Calculated properties

Formula & Space group & System & Method & Result & measured \\
\hline
chalcopyrite ZnSnAs2 & I-42d & - & HSEsol & volume 24.7 Å^3/atom & volume 25.04 Å³/atom (diffraction) \\
1T-ZrTe2 & P-3m1 & - & r2SCAN+rVV10 & volume 30.9 Å^3/atom & - \\
Ta$_2$Te$_3$ & C2/m, No. 12 & - & r2SCAN+rVV10 & calculated density 9.31 g/cm³; energy above the lowest-energy combination of other phases -22 meV per atom; atomization energy per atom 5.19 eV per atom; D(E$_F$) 0.32 per eV per atom & - \\
TiTa$_3$Nb$_6$ & P2$_1$/m, No. 11 & - & DFT (r2SCAN) & volume 17.9 Å^3/atom & - \\
(11-20) ordered Hg$_{0.5}$Cd$_{0.5}$S surface & P3m1, No. 156 & - & DFT (r2SCAN) & r²SCAN adsorption energy E$_{ads}$ of molecularly adsorbed H$_2$ -0.06 eV & - \\
(001) ScNiZn surface & Cmcm, No. 63 & non-spin-polarized & r2SCAN+rVV10 & specific surface energy 1.86 J/m^2 & - \\
Bi$_2$O$_2$S & Pnnm, No. 58 & - & DFT (r2SCAN) & calculated density 8.87 g/cm³; energy above the lowest-energy combination of other phases -29 meV per atom; atomization energy per atom 3.68 eV per atom & - \\
RaBa(O$_2$)$_2$ & Cmmm, No. 65 & - & hybrid DFT (HSE06) & calculated lowest direct bandgap 3.94 eV & - \\
CaWO$_4$ & P2/c, No. 13 & - & DFT (r2SCAN) & magnetic moment 0.00 μ_B/atom & - \\
Hg8Tl & I4/mmm & - & r2SCAN+rVV10 & volume 25.6 Å^3/atom & - \\
(110) chalcopyrite CuGaTe$_2$ surface & - & against: water & band alignment (HSE06, as a correction to r2SCAN+rVV10) & minimum HSE06 band-edge margin of the lowest-energy surface for straddling the water redox potentials at neutral pH -0.11 eV & - \\
Nb$_3$GeN & Cmcm, No. 63 & - & DFT (r2SCAN) & calculated density 8.37 g/cm³; energy above the lowest-energy combination of other phases 27 meV per atom; atomization energy per atom 6.41 eV per atom; D(E$_F$) 0.40 per eV per atom & - \\
Hf$_4$VN$_4$ & I4/m, No. 87 & - & DFT (r2SCAN) & calculated band gap 0.00 eV & - \\
HoNi2Al5 & Immm & - & revTPSS & ΔE$_f$ -0.54 eV per atom & - \\
Hf$_2$B$_3$ & Cmcm, No. 63 & interstitial sulfur atom & DFT (r2SCAN) & binding energy E$_b$ of one inserted S atom -3.00 eV; ΔV on adding one S atom 19.3 Å^3; difference in total cell magnetic moment (with minus without one interstitial S atom) 0.00 μB & - \\
Ba$_3$HfTa$_4$O$_{15}$ & P4/mbm, No. 127 & - & r2SCAN+rVV10 & calculated density 8.08 g/cm³; energy above the lowest-energy combination of other phases 17 meV per atom; atomization energy per atom 7.29 eV per atom & - \\
ordered Ba$_{0.5}$Sr$_{0.5}$O & I4$_1$/amd, No. 141 & - & DFT (r2SCAN) & ΔE$_f$ -2.84 eV per atom & - \\
ThIrSi$_3$ & I4mm, No. 107 & - & DFT (r2SCAN) & ΔE$_f$ -0.85 eV per atom & - \\
RbBiO$_2$ & C2/c, No. 15 & - & an optimally tuned hybrid (PBE-based, with a spin-orbit correction) & calculated difference between the minimum direct gap and the fundamental gap with the optimally tuned hybrid functional 0.00 eV & - \\
(0001) alpha-Bi$_2$Se$_3$ surface & - & - & band alignment in G0W0 (on r2SCAN's bands) & quasiparticle ionisation energy (IE) from G_0W_0 6.25 eV; EA (G0W0) 5.40 eV & - \\
(010) Mn$_4$FeGe surface & Cmmm, No. 65 & - & DFT (r2SCAN) & specific surface energy 1.72 J/m^2 & - \\
(102) defect chalcopyrite ZnGa$_2$Te$_4$ surface & - & - & r2SCAN+rVV10 & specific surface energy 0.53 J/m^2 & - \\
AlTiN$_2$ & R-3m, No. 166 & zinc dissolved at low concentration & DFT (r2SCAN) & solution enthalpy ΔH$_{sol}$ of zinc 0.40 eV; enthalpy of dissolution per Zn atom at saturation 0.40 eV; V(cell with one Zn solute) − V(pristine cell) 0.8 Å^3 & - \\
chalcopyrite BeSiP$_2$ & - & - & hybrid DFT (HSE06) & magnetic moment 0.00 μ_B/atom & - \\